Computed values

Within SevenNet-0 (machine-learned potential), Mg5InAl [#123] is found to have a volume of 23.8 Å³ per atom.
Within AM05, YIrCoSi2 [I-4m2] is found to have a volume of 15.2 Å³ per atom.
InAl4Sb4As [#8] was studied in HSE06, where its volume equals 28.9 Å³ per atom.
Within r2SCAN, Ta3NbAsP3 [#8] is found to have a volume of 16.2 Å³ per atom.
NbPt3 [#221] was studied in AM05, where its volume equals 15.4 Å³ per atom. In experiments on NbPt3 (P21/m), the volume is 15.35 Å³/atom (diffraction).
Within SCAN, Be2SSe [P-4m2] is found to have a volume of 15.7 Å³ per atom.
AlTlBi2 [#122] was studied in PBEsol, where its volume equals 35.9 Å³ per atom.
Within OFR2, MoNi2 [#227] is found to have a volume of 11.8 Å³ per atom.
Within rVV10, HRhS2 [Pmn21] is found to have a volume of 16.3 Å³ per atom.
Within HSE06, ZnMnO3 [R-3] is found to have a volume of 9.7 Å³ per atom.
Within PBEsol+D3(BJ), CaAl2S4 [#166] is found to have a volume of 21.2 Å³ per atom.
LiAgGa2Se4 [#82] was studied in MACE-MPA-0+D3(BJ) (machine-learned potential), where its volume equals 23.7 Å³ per atom.
Within HISS+SOC, CsH2N [#8] is found to have a volume of 19.1 Å³ per atom.
rock-salt InN ((110) biaxial strain, ε = -1.6%) was studied in GFN1-xTB (tight binding), where its volume equals 14.0 Å³ per atom. Experiment gives unstrained InN (P63mc) a volume of 15.39 Å³/atom (diffraction).
Within PBEsol, AgAu2AsS4 [I-42m] is found to have a volume of 21.7 Å³ per atom.
Within PBEsol, Zn2GaAl3O8 [R-3m] (-1.2% biaxial strain in the (0001) plane) is found to have a volume of 9.5 Å³ per atom.
WFe2Ni [#139] was studied in PET-OMat-S (machine-learned potential), where its volume equals 12.2 Å³ per atom.
LaCoP [#109] was studied in PET-OMat-S (machine-learned potential), where its volume equals 18.9 Å³ per atom.
Within LDA, Ti3SeO5 [#157] is found to have a volume of 14.1 Å³ per atom.
Within PBEsol, RuCu3Al4 [#123] is found to have a volume of 13.0 Å³ per atom.
Within MACE-MPA-0 (machine-learned potential), MgTiCuPt [F-43m] is found to have a volume of 15.4 Å³ per atom.
Sn5Si3 [P-43m] was studied in PET-OMat-S (machine-learned potential), where its volume equals 30.0 Å³ per atom.
Within PBEsol, TiAg2Zn [#139] is found to have a volume of 15.7 Å³ per atom.
Within rVV10, PbFe2I6 [#12] is found to have a volume of 36.0 Å³ per atom.
MgZr2O5 [#63] was studied in PET-MAD-S 1.6 (machine-learned potential), where its volume equals 13.5 Å³ per atom.
Within SevenNet-l3i5 (machine-learned potential), Ag5Si [P-62m] is found to have a volume of 17.5 Å³ per atom.
InGa2BP4 [#160] was studied in PBEsol, where its volume equals 19.1 Å³ per atom.
Within r2SCAN, Cu3VS3Se [R3m] (-0.75% uniaxial strain along [11-20]) is found to have a volume of 19.9 Å³ per atom.
Within PBEsol, PtNi3 [#166] is found to have a volume of 11.7 Å³ per atom.
LiAg3In2Cl6 [#5] was studied in PBEsol, where its volume equals 23.6 Å³ per atom.
β-cristobalite SiO2 [#122] was studied in r2SCAN, where its volume equals 15.0 Å³ per atom. Measurements on SiO2 (P3121) find a volume of 12.58 Å³/atom (diffraction).
ScPdGa [P-6m2] was studied in WC, where its volume equals 16.9 Å³ per atom.